DFT results

Crystal	Space group	Case	experiment	Method	Remark	Result
B₂GaN₂Sb	P3m1	-	-	LDA	-	density 5.821 g/cm³; mean distance to the nearest neighbour 1.674 Å; lattice constant a 3.168 Å; lattice constant c 7.915 Å; mean distance from the Sb site to its 3 nearest neighbours 2.146 Å
half-Heusler AuBiCa	-	-	-	PBE+D3	-	density of states within about 0.2 eV of the Fermi level 0.123 states/eV per atom
CaCl₆PbSn	P312	-1.2% (0001) biaxial strain	-	PET-OMat-S (machine-learned potential)	-	energy relative to the unstrained cell 1.004 meV/atom; mean in-plane stress, positive in tension -0.404 GPa
HfZrO4	Pc	at 8 GPa	-	rVV10	doubtful	mean electron effective mass 1.59 electron masses
Sr2NF	R-3m	-	-	PBEsol	doubtful	hole mass (harmonic mean over directions) 2.830 m_e
Co₇Fe₉	Pm3̄m	-0.8% [110] uniaxial strain	-	MACE-MPA-0 (machine-learned potential)	-	volume 11.6 Å³ per atom
BiSb	P6₃mc	-	-	MS2	doubtful	density of states within about 0.2 eV of the Fermi level 0.350 states/eV per atom
C₂SiW	P3m1	strained +4.5% in shear between [112̄0] and [11̄00]	-	LAK	-	calculated band gap 0.00 eV
IrNi3Ge2Si2	Pm	-	-	LDA	-	density of states within about 0.2 eV of the Fermi level 0.270 states/eV per atom
Cu₂GePbSe₄	I4̄	-	-	LDA	doubtful: it includes the strain energy of another functional's geometry	formation energy -0.13 eV per atom
Ge₆Si₅Zr	P3m1	-	-	PBE	-	formation energy 0.11 eV per atom
PbSi₃	P4̄m2	at the lattice parameters of SnSi₃	-	PBEsol	without LO-TO splitting	highest zone-center phonon frequency 466 cm⁻¹
Mg₃P₂	P3̄m1	+1% (0001) biaxial strain	unstrained Mg3P2 (Ia-3): density 2.055 g/cm³	PBEsol	-	lattice constant a 4.178 Å; lattice constant c 6.439 Å; density 2.301 g/cm³; mean distance to the nearest neighbour 2.596 Å; shortest distance from P to its first shell of neighbours 2.536 Å; longest distance from P to its first shell of neighbours 2.838 Å
WC-type NV	-	-	NV (Fm-3m): volume 8.82 Å³/atom (293 K, diffraction)	PBEsol	-	volume 8.4 Å³ per atom
La3VO6	Cmc21	-	-	PBE+U	-	formation energy -3.53 eV per atom
CuNi₂Sn	Fm3̄m	-	-	PBE	-	density of states within about 0.2 eV of the Fermi level 0.538 states/eV per atom; mean Fermi velocity 6.244 10⁵ m/s
Br₂Pb	Cmce	+0.5% (001) biaxial strain	unstrained Br2Pb (Pnma): band gap 4.1 eV (8 K, two-photon excitation spectroscopy)	GW (G0W0 from PBE)	-	calculated band gap 3.69 eV
CsCl-type BrCs	-	-	band gap 7.3 eV	PBEsol	-	calculated band gap 4.10 eV
FeSi-type CoSi	-	at the lattice parameters of CoGe	unstrained CoSi (P213): C11 345.3 GPa (single crystal, 300 K), C12 133.2 GPa (single crystal, 6.5 K, sound velocities), C44 115.9 GPa (single crystal, 300 K)	PBEsol	-	shear modulus (Hill average) 79.38 GPa; Young's modulus (Hill average) 191.8 GPa; elastic constant C11 193.3 GPa; elastic constant C12 67.51 GPa; elastic constant C44 92.75 GPa
GaGeHSr	P3m1	+2% (101̄0) biaxial strain	-	r2SCAN	-	energy relative to the unstrained cell 4.568 meV/atom; mean in-plane stress, positive in tension 2.089 GPa
CoSiV	F4̄3m	-1% (001) biaxial strain	-	PBEsol	-	hole mass (harmonic mean over directions) 0.661 m_e; energy relative to the unstrained cell 3.130 meV/atom; mean in-plane stress, positive in tension -3.852 GPa
cubic AlF₃	-	-2% (001) biaxial strain	unstrained AlF3 (R-3c): volume 10.92 Å³/atom (diffraction)	PBEsol	-	volume 11.5 Å³ per atom
ilmenite-type MgO₃Sn	-	-	-	SevenNet-0 (machine-learned potential)	-	volume 11.7 Å³ per atom
C₂PtRb₂	P3̄m1	-	a = 5.369, c = 5.224 Å (diffraction)	PBEsol	-	density 5.035 g/cm³; mean distance to the nearest neighbour 2.156 Å; lattice constant a 5.350 Å; lattice constant c 5.189 Å; mean distance from the Rb site to its 3 nearest neighbours 3.134 Å
antiferrodistortive O₃SrTi	-	-1% [001] uniaxial strain	-	LDA	-	energy relative to the unstrained cell 1.179 meV/atom; uniaxial stress, positive in tension -3.272 GPa
MnSe	F4̄3m	ferromagnetic (111) sheets with alternating magnetization	MnSe (α, NaCl type, Fm-3m): density 5.47 g/cm³ (X-ray lattice constant)	LDA	-	density 5.123 g/cm³; mean distance to the nearest neighbour 2.347 Å
D023 MnPd₃	-	ferromagnetic (001) sheets with alternating magnetization	-	PW91	-	net magnetic moment 0.00 μB per atom
YScGaN3	P3m1	+2% uniaxial strain along [11-20], other dimensions held	-	revPBE	-	hole mass (harmonic mean over directions) 0.614 m_e
AlInN₄Y₂	P3m1	-	-	PBEsol	-	elastic constant C33 156.5 GPa; elastic constant C44 40.25 GPa
LaO₆Ru₂Sb	R32	-	-	PBEsol	-	density of states within about 0.2 eV of the Fermi level 0.572 states/eV per atom; spin polarisation near the Fermi level -54.88 %; largest spin moment on one atom 0.715 μB
PtSi	P6₃mc	-	PtSi (Pnma): density 12.4 g/cm³ (300 K)	r2SCAN	-	density 9.605 g/cm³; mean distance to the nearest neighbour 2.327 Å; lattice constant a 3.611 Å; lattice constant c 6.832 Å; shortest distance from Pt to another atom 2.327 Å
MoReSe4	P-6m2	-	-	r2SCAN	-	density of states within about 0.2 eV of the Fermi level 0.596 states/eV per atom